DFT results

Compound  Symmetry  Case  Functional  Result  measured
rock-salt lead monoselenide  Fm-3m, #225  under biaxial strain of +1% in the (001) plane  GW (G0W0@LDA)  computed VBM–CBM gap 0.5 eV  unstrained PbSe (cubic, Fm-3m): band gap 0.27 eV (300 K)
Sn₂PtTe₆  P-3m1, #164  -  PW91  density of states within about 0.2 eV of the Fermi energy 0.489 states/eV per atom  -
carborundum  P-6m2, #187  -  LDA  VRH shear modulus G 170.1 GPa; Young's modulus E in the Hill approximation 400.6 GPa; second-order elastic constant C11 499.7 GPa; second-order elastic constant C12 88.97 GPa; second-order elastic constant C13 31.71 GPa  SiC (alpha, P63mc): shear modulus 186 GPa (293 K); SiC (α, P63mc): Young's modulus 440 GPa (particles)
B₂NP  Pmm2, #25  under 0.5 GPa  rev-vdW-DF2  electron band mass 0.72 m_0  -
zinc-blende ZnSe  F-43m, #216  -  r2SCAN+rVV10  atomic volume 22 Å³/atom  volume 22.55 Å³/atom (diffraction)
VPtS2Se2  P-3m1  -1.6% biaxial strain in the (0001) plane  PBE+D3(BJ)  strain along the (0001) plane normal 2.468 %  -
K₂InBiI₆  Fm-3m, #225  -  PBEsol  atomic volume 47 Å³/atom  -
2H-silver indium oxide  P6₃/mmc, #194  under biaxial strain of -1% in the (0001) plane  HSE06@PBE  computed VBM–CBM gap 1.4 eV  unstrained AgInO2 (α, delafossite, R-3m): band gap 1.92 eV